Simulation summary

- MgGa2S4 [R-3m]: HSE06+D3 volume 20.0 Å3/atom [experiment: MgGa2S4 (C2/c): volume 20.81 Å³/atom (diffraction)]
- LiTiWSbO<sub>8</sub> [No. 113]: DFT-r2SCAN volume 11.0 Å3/atom